r²SCAN predicts that CuMoO4 (Cmcm) has an average volume per atom of 13.0 Å³/atom. Experiment gives CuMoO4 (P-1) a volume of 12.68 Å³/atom (diffraction). HSE06, as a correction to r2SCAN+rVV10 predicts that the (001) surface of MnInO4F2 (Cmme) (remark: the crystal distorts in a learned potential) has an ionization energy (HSE06) of 9.84 eV and a HSE06 electron affinity of the most stable surface of 6.53 eV.